Computed values

AuTa5 (P2/m)
functional: LDA
density of states within about 0.4 eV of the Fermi level: 0.936 states/eV per atom

Al2LaZn2 (I4/mmm)
functional: PBEsol
density: 5.571 g/cm³
mean distance to the nearest neighbour: 2.657 Å
lattice constant a: 4.215 Å
lattice constant c: 10.86 Å
mean distance from the La site to its 16 nearest neighbours: 3.330 Å
experiment: a = 4.292, c = 11.015 Å (diffraction)

rhombohedral Al4C3
functional: r²SCAN
volume: 11.4 Å³ per atom
experiment: volume = 11.42 Å³/atom (diffraction)

Ga2AlPAs2 (P3m1), at 8 GPa
functional: PBEsol
lattice constant a: 3.845 Å
lattice constant c: 9.406 Å
density: 4.788 g/cm³
mean distance to the nearest neighbour: 2.339 Å
shortest distance from P to its first shell of neighbours: 2.301 Å
longest distance from P to its first shell of neighbours: 2.328 Å

Cl4MoOTl (C2), +0.75% isotropic strain within the (100) plane
functional: rVV10
remark: without LO-TO splitting
top optical phonon: 844 cm⁻¹

CN2Nb2Ti (I4/mmm)
functional: PET-OMat-S (machine-learned potential)
energy of formation: -1.03 eV per atom

AlAs6B2GaIn2 (P1), lattice parameters set to In2AlGaB2P6 values
functional: PET-OMat-S (machine-learned potential)
lowest optical phonon at the zone centre (negative if imaginary): 44.24 cm⁻¹

ordered Mg0.5Zn0.5Se (Pmn2_1), lattice parameters set to MgCdSe2 values
functional: B3PW91
theoretical band gap: 2.30 eV

half-Heusler GePtTi, (110) biaxial strain, ε_∥ = +3%, ε_⊥ = 0
functional: SCAN+rVV10
energy relative to the unstrained cell: 37.50 meV/atom
mean in-plane stress, positive in tension: 10.99 GPa

Mg6Ga3Si2Ge (C2), -1.6% biaxial strain in the (001) plane
functional: r²SCAN+SOC
volume: 18.9 Å³ per atom

HgRuZr2 (P4/mmm)
functional: PET-MAD-S 1.6 (machine-learned potential)
volume: 19.6 Å³ per atom

ordered Sn0.75Si0.25O2 (Immm)
functional: r²SCAN+rVV10
mean electron mass: 0.25 electron masses

CsLiO4S (F-43m)
functional: PBEsol
theoretical band gap: 5.45 eV

GaMgNiRu (F-43m)
functional: PET-OMat-S (machine-learned potential)
lowest optical phonon at the zone centre (negative if imaginary): 175.8 cm⁻¹

WC-type NNb, at 2.5 gigapascals
functional: r²SCAN
remark: without LO-TO splitting
top optical phonon: 543 cm⁻¹

TaHfWMo (F-43m)
functional: PET-OMat-S (machine-learned potential)
energy of formation: -0.02 eV per atom

As4S5 (P2_1)
functional: r²SCAN+D3(BJ)
density: 3.279 g/cm³
mean distance to the nearest neighbour: 2.246 Å
lattice constant a: 6.469 Å
lattice constant b: 11.13 Å
lattice constant c: 6.897 Å
β of the conventional cell: 110.3 °
experiment: As4S5 (uzonite, P21/m): density = 3.41 g/cm³ (from X-ray cell)

Au4Si (I-42m), -1.5% [110] uniaxial strain
functional: PBEsol
lowest optical phonon at the zone centre (negative if imaginary): 33.43 cm⁻¹

Ge2Mo5Zr (P-4m2)
functional: MACE-MPA-0 (machine-learned potential)
shear modulus (Hill average): 91.11 GPa
Young's modulus (Hill average): 242.1 GPa
elastic constant C11: 418.3 GPa
elastic constant C12: 158.7 GPa
elastic constant C13: 152.2 GPa
elastic constant C33: 363.8 GPa

CdP2 (P6_3/mmc)
functional: HSE06
remark: without LO-TO splitting
top optical phonon: 547 cm⁻¹
experiment: CdP2 (P43212): highest zone-centre phonon = 465.7 cm⁻¹ (single crystal, infrared reflectance)

BCaNi3 (P4mm), lattice parameters set to CaPt3B values
functional: PBEsol
theoretical band gap: 0.00 eV

GeHgRb2Se4 (I-42m)
functional: rSCAN
volume: 30.1 Å³ per atom

IrPtTaZn (I-4m2)
functional: PBEsol
volume: 14.8 Å³ per atom

HfO8SiTi2 (Cmm2), at 4.5 gigapascals
functional: HSE06
lattice constant a: 6.349 Å
lattice constant b: 6.412 Å
lattice constant c: 5.901 Å
density: 5.949 g/cm³
mean distance to the nearest neighbour: 1.856 Å
shortest distance from Ti to its first shell of neighbours: 1.907 Å

CdF6Na2Zn (Fm-3m)
functional: PBEsol
theoretical band gap: 2.68 eV

PbPd5 (R32)
functional: optB88-vdW
volume: 16.6 Å³ per atom

Ta4CN3 (Pm)
functional: HISS+SOC
volume: 11.6 Å³ per atom

rock-salt InSe (Fm-3m), +3% uniaxial strain along [001]
functional: LDA
volume: 24.2 Å³ per atom

Ba2O4V (I4/mmm)
functional: HSE03
lowest optical phonon at the zone centre (negative if imaginary): -102.8 cm⁻¹

SbSc2Zn (Amm2)
functional: r²SCAN
energy of formation: -0.71 eV per atom

Cd5Pt (P-6m2)
functional: HSE06
remark: doubtful: it includes the strain energy of another functional's geometry
energy of formation: -0.10 eV per atom

C2HfW2 (R-3m)
functional: HSE06
remark: doubtful: it includes the strain energy of another functional's geometry
energy of formation: -0.40 eV per atom